First-principles data

Task: estimate the PBE0 result for Ca3La2Ag3InF18 (P3).
Answer: calculated band gap 5.27 eV

Task: estimate the r²SCAN result for the (10-10) surface of Nb4SiC2 (P63/mmc).
Answer: γ_surf 2.25 J/m2

Task: estimate the G0W0 from r2SCAN (with r2SCAN's spin-orbit coupling added) result for BaSr2MgSi2O8 (P-3m1).
Answer: calculated direct QP gap (G₀W₀+SOC) 8.04 eV and calculated E_g,dir − E_g (G0W0+SOC) 0.19 eV

Q: What does r²SCAN give for ordered Hg0.5Zn0.5Se (R3m)?
A: The calculated min. direct gap is 0.23 eV.

Task: estimate the r2SCAN+rVV10 result for rock-salt SrO (Fm-3m).
Answer: cell volume per atom 17.0 Å3/atom
Experimentally, it has a volume of 14.99 Å³/atom (diffraction).

Q: What does r2SCAN+rVV10 give for HgSnS (P2_1/m)?
A: The ΔE_f is -0.26 eV/atom.

Q: What does r²SCAN give for LuNi2 Laves phase (Fd-3m)?
A: The cell volume per atom is 14.3 Å3/atom.
As measured, it has a volume of 14.81 Å³/atom (diffraction).

Task: estimate the r²SCAN result for a (104)-oriented NaBi3O4Br2 surface (Amm2).
Answer: γ_surf 0.51 J/m2